Computed values

Calculations on YScInN3 [P3m1] (+3% biaxial strain in the (0001) plane, other dimensions held) with PBE (remark: without LO-TO splitting) yield a highest zone-center phonon frequency of 530 cm⁻¹.
With PBE, we obtain for NbAs [I4₁md] (+1.2% equibiaxial strain in (001)) (remark: without LO-TO splitting) a highest zone-center phonon frequency of 252 cm⁻¹. Experimentally, unstrained NbAs (body-centred tetragonal, non-centrosymmetric (C4v), I41md) has a highest zone-centre phonon of 275 cm⁻¹ (single crystal, 300 K, Raman spectroscopy).